DFT results

formula & space group & system & theory & result & lab value \\
\hline
SrAgP & P63/mmc & - & GGA-PBEsol & lowest optical phonon at the zone centre (negative if imaginary) 78.70 cm⁻¹; mean lattice thermal conductivity at 300 K 4.247 W/(m K); lattice thermal conductivity across the c axis at 300 K 4.686 W/(m K); lattice thermal conductivity along the c axis at 300 K 3.370 W/(m K); mean lattice thermal conductivity at 300 K with a single isotope of each element 4.291 W/(m K) & - \\
LaFClI & R3m & - & rVV10 & formation energy -3.0 eV/atom & - \\
Pd₅Zn₂Cu & I4/mmm, #139 & cell parameters taken from Pd₅Au₂Cu & GGA-PBEsol & resistivity from phonons at 300 K (in the basal plane) 12.67 μΩ cm; resistivity from phonons at 300 K (along c) 15.08 μΩ cm; electron-phonon coupling constant λ 0.312; electrons' mean free path at 300 K 8.077 nm & - \\
Ti₃Ir₂NiGa₃ & P6̄2m, #189 & - & DFT-LDA & density of states within about 0.2 eV of the Fermi level 0.370 states/eV per atom & - \\
TaRhPt & P6₃/mmc, #194 & - & HSE & volume 15 Å³/atom & - \\
LuSeH & P6̄m2, #187 & - & r²SCAN & density 9.121 g/cm³; mean distance to the nearest neighbour 2.401 Å; lattice constant a 3.738 Å; lattice constant c 3.836 Å; mean distance from Se to its 12 nearest neighbours 2.887 Å & a = 3.747 Å \\
KMg4Sb3 & R-3m & - & MACE-MPA-0+D3(BJ) (machine-learned potential) & lowest optical phonon at the zone centre (negative if imaginary) 51.94 cm⁻¹ & - \\
Y₂ZrN₃ & P3̄m1, #164 & at 12 gigapascals & HSE12s & calculated band gap 0.0 eV & - \\